Simulation summary

silicon carbide (space group R3̄m), -0.8% uniaxial strain parallel to [112̄0]
functional: GGA-PBE
lowest optical phonon frequency at Γ (imaginary shown as negative): 198.2 cm^-1

fcc elemental silver
functional: LDA
near-Fermi-level density of states (DOS, window half-width ≈ 0.2 eV): 0.256 states/eV per atom
average Fermi velocity: 14.45 10⁵ m/s
arithmetic mean of the Voigt and Reuss shear moduli: 37.93 GPa
modulus of elasticity (Hill average): 104.1 GPa
stiffness matrix element C11: 161.8 GPa
stiffness matrix element C12: 121.8 GPa
experimental value: shear modulus 29 GPa (polycrystal, cast block, average over directions, torsion), Young's modulus 75.8 GPa (298 K), C11 122 GPa (cubic, single crystal, 298 K, adiabatic), C12 93 GPa (single crystal, 300 K)

hexagonal tungsten disilicide, +1% biaxial strain parallel to (112̄0)
functional: r²SCAN
mean atomic volume: 14 Å^3/atom
experimental value: unstrained WSi2 (I4/mmm): volume 13.48 Å³/atom (diffraction)

Hf2TiVO8 (space group P2/m)
functional: SevenNet-0 (machine-learned potential)
remark: without LO-TO splitting
top zone-centre optical mode: 751 cm^-1